Simulation summary

* Hf2BeSi (P21/m): DFT (r2SCAN) bulk modulus 148 GPa
* AgBi5S8 (F-43m, cubic): hybrid DFT (HSE06) (remark: with spin-orbit coupling) energy above competing phases 43 meV/atom
* M23C6-type Mo2Cr21C6: DFT (r2SCAN) formation energy 0.09 eV per atom
* KSbO3-type Bi3Ru3O11: DFT (r2SCAN) (remark: the magnetic order is undecided) net magnetic moment 0.04 μB per atom
* K2TeS4 (P1): r²SCAN+rVV10 density 2.59 g/cm³, energy above competing phases 122 meV/atom, cohesive energy 3.02 eV/atom
* RbCr3O8 (C2/m, monoclinic): hybrid DFT (HSE06) Young's modulus in HSE06 47 GPa, shear modulus in HSE06 19 GPa, bulk modulus 30.2 GPa
* Ag3Ni3TeO8 (C2/m, monoclinic): DFT (r2SCAN) formation energy -0.86 eV per atom
* Ti2Co (Fd-3m, cubic): DFT (r2SCAN) volume 14.6 Å³ per atom
* PaCl5 (C2/c, monoclinic), (110) surface: r²SCAN+rVV10 surface energy 0.08 J/m²
* Ba3PbCl8 (I4/mmm, tetragonal): hybrid DFT (HSE06) calculated band gap 5.49 eV
* Ba3NiSb2O9 (P-3m1): DFT (r2SCAN) calculated least direct gap 0.87 eV
* Sn3SbTe2 (Pnma, orthorhombic): r²SCAN+rVV10 density 6.69 g/cm³, energy above competing phases 21 meV/atom, cohesive energy 3.21 eV/atom, states at Fermi level 0.37 per eV per atom
* LaNiCd (P-62m): DFT (r2SCAN) volume 22.0 Å³ per atom
* zinc-blende CdTe (F-43m): the RPA on formation and cohesion (on r²SCAN's orbitals) cohesive energy by the RPA 2.14 eV per atom, formation energy by the RPA -0.53 eV per atom [lab value: cohesive energy 2.06 eV per atom (heats of formation), formation enthalpy -24.1 kcal/mol, or -0.523 eV/atom]
* Tc2MnSi (Fm-3m): DFT (r2SCAN) net magnetic moment 0.00 μB per atom
* LaTe3 (Cmcm): HSE06 with spin-orbit coupling calculated band gap 0.00 eV [lab value: band gap 0 eV (a metal, no gap)]